DFT results

hexagonal RbBa3Ni2Ir2O12 (#187) was studied in r²SCAN, where its bulk modulus equals 109 GPa. Within r²SCAN, orthorhombic Th3SeS2 (#71) is found to have a magnetic moment of 0.00 μB/atom. tetragonal Ba3Tc2O7 (#139) was studied in r²SCAN, where its shear modulus μ equals 71 GPa and its Young's modulus equals 181 GPa. trigonal Lu4O5 (#147) was studied in r²SCAN, where its magnetic moment equals 0.00 μB/atom. Within r²SCAN, monoclinic Th4Zr3MoSb4 (#12) is found to have a formation enthalpy of -0.69 eV/atom. rhombohedral CaNdNi6 (#166) was studied in r²SCAN, where its formation enthalpy equals -0.20 eV/atom. Mg8Fe2O11 (P-3m1) was studied in r²SCAN, where its shear modulus μ equals 71 GPa and its Young's modulus equals 174 GPa. monoclinic LaYTiO5 (#14) was studied in r²SCAN, where its formation enthalpy equals -3.70 eV/atom. Ta2PdSe6 (C2/m) was studied in HSE06, where its calculated VBM–CBM gap equals 0.00 eV. Experimentally, it has a band gap of 0 eV (a metal, no gap). Within r²SCAN, the (110) surface of L12 Fe3Ga (Pm-3m) is found to have an E_surf of 2.28 J/m2. Ca2NI (R-3m) was studied in HSE06, where its calculated VBM–CBM gap equals 3.34 eV. orthorhombic Li2TaO3 (#26) was studied in r²SCAN, where its atomic volume equals 9.3 Å³ per atom. Te2S (P3m1) was studied in r2SCAN+rVV10, where its volumetric mass density equals 5.57 g/cm^3, its E_hull (compound itself excluded from the hull) equals 77 meV/atom and its atomization energy per atom equals 2.62 eV/atom. cubic CaFeSn3 (#223) was studied in r²SCAN, where its bulk modulus equals 55 GPa. Within r²SCAN, the cubic BaSrAlRuO6(211) surface (#216) is found to have an E_surf of 1.37 J/m2. cubic La2Tc2O7 (#227) was studied in r²SCAN, where its atomic volume equals 13.4 Å³ per atom. Within r²SCAN, orthorhombic Mg4SiN4 (#63) is found to have an atomic volume of 11.2 Å³ per atom. the cubic FeTe2(211) surface (#205) was studied in r2SCAN+rVV10, where its E_surf equals 0.56 J/m2. Within r²SCAN, monoclinic Zn3ZrO5 (#7) is found to have a volumetric mass density of 5.84 g/cm^3, an E_hull (compound itself excluded from the hull) of 26 meV/atom and an atomization energy per atom of 5.01 eV/atom. triclinic Hf6O12(O2) (#2) was studied in r2SCAN+rVV10, where its atomic volume equals 12.0 Å³ per atom. BaCa2O3 (I4/mmm) was studied in r²SCAN, where its atomic volume equals 16.7 Å³ per atom. Within r2SCAN+rVV10, Cr2Sn2S5 (C2/m) is found to have a volumetric mass density of 4.05 g/cm^3, an E_hull (compound itself excluded from the hull) of 61 meV/atom and an atomization energy per atom of 4.07 eV/atom. Hf2Fe3Co (P63/mmc) was studied in revTPSS, where its atomic volume equals 13.6 Å³ per atom. Within r2SCAN+U+rVV10, orthorhombic Sn2VO6 (#38) is found to have an atomic volume of 11.4 Å³ per atom.